formula, symmetry, theory, remark, computed E_gap [eV], measured
triclinic TlDy15O23(O2), "P1, No. 1", HSE06, 4f levels left out, 4.14, -
Rb4Ge12Si11, Pm-3n, r2SCAN+rVV10, -, 0.00, -
CuGeSiP3, Cm, r2SCAN, -, 0.00, -
CsPd2As2, Pnma, r2SCAN, -, 0.00, -
monoclinic Rb2NbO3, "C2/m, No. 12", HSE06, -, 1.81, -
orthorhombic bismuth tantalate, "Pnna, No. 52", HSE06, -, 4.44, BiTaO4 (phase not stated): band gap = 2.6 eV
orthorhombic thallium uranate, "Cmce, No. 64", HSE06, -, 3.06, -
monoclinic LiInSeS, "C2/m, No. 12", HSE06, -, 2.57, -
orthorhombic TiMoCo2Si2, "Pmn2_1, No. 31", HSE06, -, 0.00, -
orthorhombic CuGe2N3, "Cmc2_1, No. 36", HSE06, -, 1.50, -
Tm2O3, Ia-3, HSE06, 4f levels left out, 5.63, band gap = 5.4 eV (optical edge)
monoclinic KMnW2O8, "C2/c, No. 15", HSE06, -, 3.40, -